According to r²SCAN+rVV10, CsTmCoS3 [Cmcm] (remark: 4f moments left out) has a net magnetic moment of 0.00 μB/atom.

According to r²SCAN, YAl(BO3)2 [R-3] has a density of 3.98 g/cm³, an energy above competing phases of 17 meV/atom and a cohesive energy of 6.88 eV/atom.

At the Meep, on r²SCAN with the gap of HSE06 level, BaTiTa3Nb4O14 [Pmc21, #26] (gap: HSE06, wavelength: 248, period: 100, width: 30, height: 150) shows a wire-grid extinction ratio at 248 nm of 17.6 dB and a wire-grid transmittance at 248 nm of 56 %.

According to r²SCAN+rVV10, BeCl2 [I-42d] has a net magnetic moment of 0.00 μB/atom.

At the r²SCAN level, Cr2Co2Rh2Ga7 [R-3m, #166] shows a formation energy of -0.34 eV/atom.

At the G0W0 from r²SCAN level, AgTaO3 [R-3c, #167] shows a complexity factor of the electrons by G0W0 of 6.2, an electron mass by G0W0, in the lightest direction of 0.50 mₑ, an electron mass by G0W0, in the heaviest direction of 0.55 mₑ, an assured complexity factor of the electrons by G0W0 of 3.6 and an assured density-of-states mass of the electrons by G0W0 of 1.51 mₑ.

According to r²SCAN0, CsPr2LuI2O12 [R-3, #148] has a volume of 17.8 Å³/atom.

At the r²SCANh level, TiVO3 [R-3] shows a calculated least direct gap of 1.69 eV, a density of 4.72 g/cm³ and an energy above competing phases of -31 meV/atom.

At the the bands' velocities (r²SCAN, with PBEsol's spin-orbit correction) level, ReTcO6 [Fm-3m, #225] (spin-orbit: if heavy) shows a plasma energy in r2SCAN, with any correction for spin-orbit coupling of 5.45 eV.

At the r²SCAN+U level, the (0001) surface of Y4Ni3ZrO14 [R-3m] (no spin) (remark: may be polar) shows a surface energy of 1.61 J/m2.

According to r²SCAN, CaSc4B4ON2 [P-3m1, #164] (spin-orbit: if heavy) has a resistivity at 300 K of a square wire 8 nm wide in r2SCAN, with any correction for spin-orbit coupling of 28.8 μΩ cm.

According to LDA, AcSn3 [Pm-3m, #221] has a shear modulus of 28 GPa and a Young's modulus of 73 GPa.

At the r²SCAN level, Ti2TaGaH [P4/mmm, #123] shows a formation energy of -0.35 eV/atom.

At the HSEsol level, Sr3Pb2Ti6SnO18 [Amm2, #38] shows a calculated band gap of 2.14 eV.

According to r²SCAN, HfZrCu [I4mm, #107] (wavelength: 633, thickness: 10) has a yellowness b* of -7, a chroma C* of 8, a share of sunlight that a flat surface absorbs of 41 %, a transmittance of daylight through a film 10 nm thick of 21 %, a width of the hyperbolic range of photon energy of 0.00 eV and a contrast of the reflectance between polarisations at 633 nm of 11 points.

According to r²SCAN, Mn5Fe2H12 [R3, #146] has a largest atomic moment of 3.71 μB, a magnetisation of 0.39 T, a size of the spin polarisation at Fermi level of 19 % and a lead of parallel spins over the best other order of -110 meV per magnetic atom.

At the PBE0 level, SnO2 [Pnma] (no spin) shows a volume of 13.2 Å³/atom. As measured, SnO2 (P42/mnm) has a volume of 11.91 Å³/atom (diffraction).

At the r²SCANh level, SrBi2Nb8O8F32 [P2, #3] shows a net magnetic moment of 0.00 μB/atom.

At the r²SCAN+U level, LaCu3FeHfTi2O12 [P-1, #2] shows a volume of 10.8 Å³/atom.

According to r²SCAN, NbW3 [R-3m] has a root-mean-square Fermi velocity of 8.64 10⁵ m/s.

According to TASK, ordered Sn0.75Ge0.25O [R3, #146] has a calculated excess of the least direct gap over the band gap in TASK of 0.06 eV.

At the r²SCAN level, MgCu6Zn5 [C2/m, #12] shows a volume of 12.8 Å³/atom.

According to strained cells' stresses (r²SCAN), Te2Se [P2/c, #13] (temperature: 300, bands: hse06, carriers: holes, doping: 19) has a longitudinal modulus, as AMSET was given it of 21 GPa.

According to HSE, Cu2CdSiS4 [P-42m] has a net magnetic moment of 0.00 μB/atom.